Calculated properties

Hf3SnO8(11-2) in #2, against: GaAs by band alignment (HSE06, as a correction to r2SCAN) => HSE06 conduction band offset relative to GaAs 1.06 eV, hole barrier height Φh from GaAs (HSE06) 2.58 eV, HSE06 barrier min(Φe, Φh) for injection from GaAs at the most stable surface 1.06 eV
Sr2Nb5O9 in #123 by r2SCAN+rVV10 => mean atomic volume 12.9 Å³ per atom; vs experiment: volume 12.90 Å³/atom (293 K, diffraction)
LiPd2Bi2 in Immm by r²SCAN => mean atomic volume 20.0 Å³ per atom
Mg4ZrTi5O16 in #1 by r²SCAN => B0 124 GPa
Lu12Sb3AsO28 in #12 by r2SCANh => magnetic moment per atom 0.00 Bohr magnetons per atom
PbSnO4 in #13 by r²SCAN => crystallographic density Dx 8.43 g cm⁻³, formation energy with respect to competing phases 15 meV per atom, cohesive energy 4.27 eV atom⁻¹
Hf36Al18N18S in #38, nonmagnetic calculation by r²SCAN => formation enthalpy -1.15 eV atom⁻¹
La4Sb3S in P2/c by r²SCAN => magnetic moment per atom 0.00 Bohr magnetons per atom
AgGa5O8 in #216 by r2SCAN+rVV10, harmonic => lowest Γ-point optical phonon frequency (r2SCAN, negative if imaginary) 83 cm^-1, highest Γ-point phonon frequency without LO-TO splitting (r2SCAN) 784 cm^-1, lowest cell-doubling phonon frequency (r2SCAN, negative if imaginary) -6 cm^-1, maximum phonon frequency (r2SCAN) 784 cm^-1
Heusler Fe2VGa by r²SCAN => B0 159 GPa
Sn3Se4(210) in #55 by r²SCAN => surface energy per unit area 0.10 J/m²
Fe2Zn5 in #127 by r²SCAN => mean atomic volume 13.9 Å³ per atom